Compound  Space group  Case  observed  Method  Remark  Result
BaNbP2O8  C2/m  +2.25% uniaxial strain along [100]  -  LDA  doubtful: a missing or small moment may come from starting with too little spin, or none  DOS near EF (about ±0.4 eV) 0.531 states/eV per atom
SrPd4In  F-43m  -  -  HISS+SOC  -  calculated band gap Eg 0.0 eV
TlZnCsCl4  I4mm, #107  -  -  HSE06  -  average volume per atom 31 Å^3/atom
ordered GaTe0.5Se0.5  R3m, #160  (0001)-plane biaxial strain: -1.5%  GaTe0.5Se0.5 (alloy, monoclinic, C2/m): band gap = 1.8 eV (nanostructure, photoluminescence)  HSE03  -  calculated band gap Eg 1.5 eV
ordered In0.8Al0.2P0.2As0.8  Imm2, #44  at 3 gigapascals  -  evGW@r²SCAN  -  calculated min. direct gap 1.289 eV
ordered K0.5Rb0.5MgSb  P4mm, #99  -  -  PET-OMAD-S (machine-learned potential)  -  average volume per atom 32 Å^3/atom
ZnCd3O4  Pmmm  -  -  LDA  doubtful: it includes the strain energy of another functional's geometry  ΔEf -1.2 eV/atom
KAlO2  P41212  -  -  HSE06  -  calculated min. direct gap 5.572 eV
InAsS4  I-4, #82  -  -  optB88-vdW  -  harmonic average of the effective mass of holes over crystal directions 0.965 m_0
CaCs2Cl4  I4/mmm, #139  -  -  r²SCAN+D4  -  calculated band gap Eg 5.8 eV
ZrHf3Al2C2  P3m1  on the lattice of ZrNb3Al2C2  -  r2SCAN  -  DOS near EF (about ±0.2 eV) 0.334 states/eV per atom
AlGa2Fe3  P4/mmm, #123  -  -  PBEsol  -  magnetization M 0.3 μB per atom
CdHgZn3Te5  Imm2  -  -  Stillinger-Weber (force field)  without LO-TO splitting  top zone-centre optical mode 269 cm-1
BaGeS2  Pm  -  -  PBEsol  -  calculated band gap Eg 1.0 eV
ordered PtI0.5Br1.5  P1, #1  -  -  r2SCAN  -  mean nearest-neighbour (NN) distance of bromine for a coordination number of 2 2.459 Å
IrRh2Al4  Cmmm  -  -  PET-OMat-S (machine-learned potential)  -  average volume per atom 15 Å^3/atom